{"formula": "B2NAs", "sg": "P-4m2", "case": "+1.5% uniaxial strain along [110]", "xc": "GFN1-xTB (tight binding)", "volume [Å³ per atom]": 9.6}
{"formula": "InNaO2", "sg": "R-3m", "case": "+1% uniaxial strain along [0001], other dimensions held", "xc": "PBE0@PBE", "calculated minimum direct band gap [eV]": 4.224, "lab value": "InNaO2 (R-3m): optical gap 3.85 eV (from a Tauc plot, at an unstated temperature, by diffuse reflectance, on a powder)"}
{"formula": "rock-salt NaCl", "sg": "Fm-3m", "xc": "PBEsol", "Poisson's ratio (Hill)": 0.254, "v_L (polycrystal) [km/s]": 4.589, "transverse wave speed c_T in a polycrystalline solid [km/s]": 2.634, "Debye temperature from elastic constants [K]": 310.6, "lab value": "Poisson's ratio 0.26 (single crystal, 300 K, isotropic average of handbook single-crystal elastic constants), longitudinal speed of sound 4.6 km/s (halite), transverse speed of sound 2.605 km/s (rock salt, 297 K, Hill average from single-crystal constants, resonance), Debye temperature 321 K (from elastic constants at 4.2 K)"}
{"formula": "K3P", "sg": "Fm-3m", "xc": "PBEsol", "conduction-band effective mass [m_0]": 0.16}